DFT results

Formula & Symmetry & Case & Functional & Result & lab value \\
\hline
La2MoSbSe2 & P-4m2 & at 3 GPa & DFT-PBE & lattice parameter a 4.022 angstrom; c-axis lattice parameter 9.472 angstrom; mass per unit volume 7.081 g/cm³; mean NN distance 2.924 angstrom; shortest bond length from Sb to its first coordination sphere 2.844 angstrom; longest Sb bond length in the first coordination shell 2.844 angstrom & - \\
rhombohedral HfZr$_2$Nb$_2$N$_5$ & R3m & at 4 GPa & DFT-r2SCAN & lattice parameter a 3.172 angstrom; c-axis lattice parameter 38.78 angstrom; mass per unit volume 9.094 g/cm³; mean NN distance 2.228 angstrom; shortest bond length from Hf to its first coordination sphere 2.209 angstrom; longest Hf bond length in the first coordination shell 2.239 angstrom & - \\
trigonal ordered Hf$_{0.5}$Ti$_{0.5}$SeTe & P3m1 & -1% biaxial strain in the (0001) plane & r2SCAN+D3(BJ) & lattice parameter a 3.721 angstrom; c-axis lattice parameter 12.93 angstrom; mass per unit volume 6.850 g/cm³; mean NN distance 2.669 angstrom; shortest bond length from Se to its first coordination sphere 2.547 angstrom; longest Se bond length in the first coordination shell 2.633 angstrom & - \\
Ba3ZrTi2O9 & Pmm2 & - & DFT-PBEsol & lattice parameter a 4.054 angstrom; lattice parameter b 12.03 angstrom; c-axis lattice parameter 4.127 angstrom; mass per unit volume 6.131 g/cm³; mean NN distance 2.113 angstrom; shortest bond length from O to its first coordination sphere 1.829 angstrom & - \\
hexagonal WSi$_2$ & - & - & DFT-r2SCAN & lattice parameter a 4.581 angstrom; c-axis lattice parameter 6.613 angstrom; mass per unit volume 9.948 g/cm³; mean NN distance 2.564 angstrom; minimum nearest-neighbour distance for W 2.577 angstrom & a = 4.614, c = 6.414 Å (CrSi2 type, hexagonal, 300 K), density = 10.12 g/cm³ (CrSi2 type (C40), X-ray density) \\
NbAg & P4/mmm & +3% biaxial strain in the (001) plane & DFT-PBEsol & lattice parameter a 2.825 angstrom; c-axis lattice parameter 4.288 angstrom; mass per unit volume 9.746 g/cm³; mean NN distance 2.825 angstrom; shortest bond length from Ag to its first coordination sphere 2.825 angstrom; longest Ag bond length in the first coordination shell 2.930 angstrom & - \\
monoclinic ordered Ge$_{0.5}$Si$_{0.5}$O$_2$ & P2$_1$ & +1% uniaxial strain along [100] & DFT-r2SCAN & lattice parameter a 5.000 angstrom; lattice parameter b 8.403 angstrom; c-axis lattice parameter 5.098 angstrom; mass per unit volume 2.928 g/cm³; mean NN distance 1.632 angstrom; shortest bond length from Ge to its first coordination sphere 1.720 angstrom & - \\
cubic GdPt$_3$ & Pm-3m & - & DFT-PBEsol & lattice parameter a 4.080 angstrom; mass per unit volume 18.15 g/cm³; mean NN distance 2.885 angstrom & a = 4.091 Å (diffraction) \\
monoclinic Hf$_2$ZrCN$_2$ & C2 & Imm2 order & DFT-PBE & lattice parameter a 5.622 angstrom; lattice parameter b 9.765 angstrom; c-axis lattice parameter 5.621 angstrom; mass per unit volume 11.14 g/cm³; mean NN distance 2.273 angstrom & - \\
monoclinic GaB$_2$N$_2$P & Cm & - & rev-vdW-DF2 & lattice parameter a 14.69 angstrom; lattice parameter b 2.948 angstrom; c-axis lattice parameter 8.415 angstrom; mass per unit volume 3.222 g/cm³; mean NN distance 1.550 angstrom; conventional-cell β 121.7 deg & - \\
trigonal Pd$_2$CuSn & P3m1 & at 8 GPa & DFT-r2SCAN & lattice parameter a 3.015 angstrom; c-axis lattice parameter 23.84 angstrom; mass per unit volume 10.48 g/cm³; mean NN distance 2.590 angstrom; avg. 1NN shell distance (Pd site) 2.814 angstrom & Pd2CuSn (cabriite, Pmmm) at ambient pressure: density = 11.1 g/cm³ \\
monoclinic WPtS$_4$ & P2/m & at 1.5 GPa & r2SCAN+rVV10 & lattice parameter a 5.282 angstrom; lattice parameter b 3.396 angstrom; c-axis lattice parameter 6.179 angstrom; mass per unit volume 7.601 g/cm³; mean NN distance 2.395 angstrom; shortest bond length from W to its first coordination sphere 2.379 angstrom & - \\
rhombohedral AgBiPI & R3m & - & DFT-PBEsol & lattice parameter a 4.073 angstrom; c-axis lattice parameter 21.48 angstrom; mass per unit volume 7.665 g/cm³; mean NN distance 2.796 angstrom & - \\
Sb4Se3Te3 & Pm & - & PBE+D3(BJ) & lattice parameter a 11.69 angstrom; lattice parameter b 4.110 angstrom; c-axis lattice parameter 12.19 angstrom; mass per unit volume 6.278 g/cm³; mean NN distance 2.774 angstrom; conventional-cell β 90.97 deg & - \\
orthorhombic In$_2$GaPAs$_2$ & Imm2 & - & DFT-PBEsol & lattice parameter a 4.134 angstrom; lattice parameter b 4.153 angstrom; c-axis lattice parameter 17.71 angstrom; mass per unit volume 5.244 g/cm³; mean NN distance 2.514 angstrom & - \\
monoclinic ordered Ta$_{0.5}$Nb$_{1.5}$CN & C2/m & +3% biaxial strain in the (100) plane & DFT-PBE & lattice parameter a 10.22 angstrom; lattice parameter b 3.235 angstrom; c-axis lattice parameter 5.627 angstrom; mass per unit volume 9.313 g/cm³; mean NN distance 2.222 angstrom; shortest bond length from Nb to its first coordination sphere 2.207 angstrom & - \\
Hg4Sb & R-3m & at 1.5 GPa & DFT-PBEsol & lattice parameter a 3.340 angstrom; c-axis lattice parameter 36.41 angstrom; mass per unit volume 13.09 g/cm³; mean NN distance 3.070 angstrom; shortest bond length from Sb to its first coordination sphere 3.189 angstrom; longest Sb bond length in the first coordination shell 3.340 angstrom & - \\
Fe3Co2Ni & P4/mmm & -3% biaxial strain in the (001) plane & DFT-PBE & lattice parameter a 2.780 angstrom; c-axis lattice parameter 8.919 angstrom; mass per unit volume 8.291 g/cm³; mean NN distance 2.457 angstrom; shortest bond length from Co to its first coordination sphere 2.445 angstrom; longest Co bond length in the first coordination shell 3.005 angstrom & - \\
cubic RuCuAl & F-43m & +3% biaxial strain in the (111) plane & DFT-PBE & lattice parameter a 5.703 angstrom; mass per unit volume 6.891 g/cm³; mean NN distance 2.439 angstrom; shortest bond length from Ru to its first coordination sphere 2.438 angstrom; longest Ru bond length in the first coordination shell 2.482 angstrom; out-of-plane strain normal to (111) -4.843 % & - \\
monoclinic ordered MnGa$_{0.6}$Al$_{0.4}$ & C2/m & no spin & DFT-PBE & lattice parameter a 7.152 angstrom; lattice parameter b 4.122 angstrom; c-axis lattice parameter 8.751 angstrom; mass per unit volume 7.190 g/cm³; mean NN distance 2.494 angstrom & - \\
Cd2SSe & P-4m2 & -2.4% biaxial strain in the (001) plane & DFT-PBE & lattice parameter a 4.175 angstrom; c-axis lattice parameter 6.248 angstrom; mass per unit volume 5.122 g/cm³; mean NN distance 2.586 angstrom; shortest bond length from Cd to its first coordination sphere 2.565 angstrom; longest Cd bond length in the first coordination shell 2.651 angstrom & - \\
dolomite CaMgC$_2$O$_6$ & - & - & DFT-r2SCAN & lattice parameter a 4.817 angstrom; c-axis lattice parameter 15.90 angstrom; mass per unit volume 2.875 g/cm³; mean NN distance 1.478 angstrom & a = 4.81, c = 16.01 Å (dolomite), density = 2.9 g/cm³ (dolomite, 298 K, approximate) \\
orthorhombic CuGe$_2$N$_3$ & Cmc2$_1$ & -0.8% biaxial strain in the (001) plane & DFT-PBE & lattice parameter a 9.537 angstrom; lattice parameter b 5.510 angstrom; c-axis lattice parameter 5.265 angstrom; mass per unit volume 6.022 g/cm³; mean NN distance 1.891 angstrom; shortest bond length from Cu to its first coordination sphere 2.030 angstrom & - \\
rhombohedral ordered InP$_{0.5}$As$_{0.5}$ & R3m & +3% biaxial strain in the (0001) plane & DFT-PBEsol & lattice parameter a 4.358 angstrom; c-axis lattice parameter 81.48 angstrom; mass per unit volume 4.988 g/cm³; mean NN distance 2.594 angstrom; shortest bond length from P to its first coordination sphere 2.554 angstrom; longest P bond length in the first coordination shell 2.625 angstrom & - \\
rhombohedral GaAlNP & R3m & - & DFT-PBEsol & lattice parameter a 3.456 angstrom; c-axis lattice parameter 17.47 angstrom; mass per unit volume 3.905 g/cm³; mean NN distance 2.061 angstrom & - \\
orthorhombic KMnF$_3$ & Imma & - & PBE+U & lattice parameter a 6.004 angstrom; lattice parameter b 8.474 angstrom; c-axis lattice parameter 6.032 angstrom & - \\
orthorhombic SnWO$_5$ & Pmn2$_1$ & +2.4% uniaxial strain along [001] & DFT-PBE & lattice parameter a 3.785 angstrom; lattice parameter b 3.876 angstrom; c-axis lattice parameter 13.99 angstrom; mass per unit volume 6.190 g/cm³; mean NN distance 1.903 angstrom; shortest bond length from W to its first coordination sphere 1.793 angstrom & - \\
trigonal Ti$_5$V$_2$Ag$_{21}$ & P-3m1 & - & DFT-PBE & lattice parameter a 5.896 angstrom; c-axis lattice parameter 16.51 angstrom & - \\
AgIn & P4/mmm & - & DFT-PBEsol & lattice parameter a 3.061 angstrom; c-axis lattice parameter 4.159 angstrom; mass per unit volume 9.489 g/cm³; mean NN distance 3.002 angstrom & - \\
monoclinic SnGe$_2$Se$_3$ & Cm & +1.6% biaxial strain in the (001) plane & DFT-PBE & lattice parameter a 18.34 angstrom; lattice parameter b 4.131 angstrom; c-axis lattice parameter 4.174 angstrom; mass per unit volume 5.366 g/cm³; mean NN distance 2.688 angstrom; shortest bond length from Se to its first coordination sphere 2.607 angstrom & - \\
monoclinic SnPtS$_2$Se$_2$ & Pm & at 2 GPa & PBE+D3(BJ) & lattice parameter a 5.123 angstrom; lattice parameter b 3.716 angstrom; c-axis lattice parameter 6.390 angstrom; mass per unit volume 7.314 g/cm³; mean NN distance 2.476 angstrom; shortest bond length from S to its first coordination sphere 2.428 angstrom & - \\
tetragonal BaNi$_2$PAs & I4mm & - & DFT-PBEsol & lattice parameter a 3.961 angstrom; c-axis lattice parameter 11.89 angstrom; mass per unit volume 6.421 g/cm³; mean NN distance 2.472 angstrom; shortest bond length from Ni to its first coordination sphere 2.224 angstrom; longest Ni bond length in the first coordination shell 2.333 angstrom & - \\